Simulation summary

Calculations on cubic cesium lead fluoride (Pm-3m, No. 221) with MACE-MPA-0 (machine-learned potential) (remark: without LO-TO splitting) yield a top zone-centre optical mode of 133 cm-1.
With MACE-MPA-0 (machine-learned potential), we obtain for D022 NbAl3 (I4/mmm) (remark: without LO-TO splitting) a top zone-centre optical mode of 363 cm-1.
Calculations on CsBaBr3 (Pnma, No. 62) with PBEsol (remark: without LO-TO splitting) yield a top zone-centre optical mode of 147 cm-1.
Calculations on α-tungsten trioxide (P4/nmm, No. 129) (-1% biaxial strain in the (001) plane) with r2SCAN (remark: without LO-TO splitting) yield a top zone-centre optical mode of 1090 cm-1.
With MACE-MPA-0+D3(BJ) (machine-learned potential), we obtain for GaAl2BSb4 (Pm, No. 6) (remark: without LO-TO splitting) a top zone-centre optical mode of 442 cm-1.
With PBEsol, we obtain for ordered Sc0.75Al0.25N (C2/m, No. 12) (-0.8% biaxial strain in the (001) plane) (remark: without LO-TO splitting) a top zone-centre optical mode of 674 cm-1.
Calculations on VTa (Cmmm, No. 65) with PBE (remark: without LO-TO splitting) yield a top zone-centre optical mode of 216 cm-1.
With PBEsol, we obtain for MoC2 (I4/mmm, No. 139) (remark: without LO-TO splitting) a top zone-centre optical mode of 1276 cm-1.
With LDA, we obtain for 2H-tungsten ditelluride (P63/mmc, No. 194) (remark: without LO-TO splitting) a top zone-centre optical mode of 249 cm-1.
With LDA, we obtain for In4Te2SeS (P3m1, No. 156) (remark: without LO-TO splitting) a top zone-centre optical mode of 242 cm-1.
With r2SCAN+rVV10, we obtain for Pb2ZrTiO6 (P4mm) (-1.2% biaxial strain in the (001) plane) (remark: without LO-TO splitting) a top zone-centre optical mode of 810 cm-1.
Calculations on BaNiHfO4 (I4mm, No. 107) with PET-OMat-S (machine-learned potential) (remark: without LO-TO splitting) yield a top zone-centre optical mode of 611 cm-1.
Calculations on 2H-indium arsenide (-2.4% biaxial strain in the (11-20) plane) with LDA (remark: without LO-TO splitting) yield a top zone-centre optical mode of 224 cm-1. As measured, InAs (P63mc) has a highest zone-centre phonon of 217.2 cm⁻¹ (nanostructure, 78 K, Raman scattering).
Calculations on GaInAsN (Pmm2, No. 25) with PBEsol (remark: without LO-TO splitting) yield a top zone-centre optical mode of 443 cm-1.
With SevenNet-0 (machine-learned potential), we obtain for InGa2As3 (Imm2, No. 44) (+1.5% uniaxial strain along [001]) (remark: without LO-TO splitting) a top zone-centre optical mode of 215 cm-1.
Calculations on In3P2As (C222, No. 21) with GFN1-xTB (tight binding) (remark: without LO-TO splitting) yield a top zone-centre optical mode of 337 cm-1.
With PBE, we obtain for beta-lithium phosphate (+0.75% biaxial strain in the (100) plane) (remark: without LO-TO splitting) a top zone-centre optical mode of 1001 cm-1. Experiment gives unstrained Li3PO4 (Pmn21) a highest zone-centre phonon of 1093 cm⁻¹ (powder, infrared absorption).
Calculations on fluorite-type CoSi2 (Fm-3m) with r2SCAN (remark: without LO-TO splitting) yield a top zone-centre optical mode of 351 cm-1.
Calculations on ordered ZrSi0.5Ge0.5 (Immm, No. 71) with PET-OMAD-S (machine-learned potential) (remark: without LO-TO splitting) yield a top zone-centre optical mode of 328 cm-1.
With SevenNet-l3i5 (machine-learned potential), we obtain for AuNi3Sn4 (P2/m) (remark: without LO-TO splitting) a top zone-centre optical mode of 235 cm-1.
With CHGNet 0.3.0 (machine-learned potential), we obtain for Ba2BiNbO6 (P4/mmm, No. 123) (remark: without LO-TO splitting) a top zone-centre optical mode of 695 cm-1.
With LDA, we obtain for ZnSiN2 (R3m) (+2.4% biaxial strain in the (0001) plane) (remark: without LO-TO splitting) a top zone-centre optical mode of 990 cm-1.
With LDA, we obtain for NiAl (R-3m) (+1.6% biaxial strain in the (0001) plane, other dimensions held) (remark: without LO-TO splitting) a top zone-centre optical mode of 354 cm-1.
With PBEsol, we obtain for Sb2AlP2As (P3m1, No. 156) (remark: doubtful: it relaxed to a cell whose proportions differ from the given one's by over 8%; without LO-TO splitting) a top zone-centre optical mode of 481 cm-1.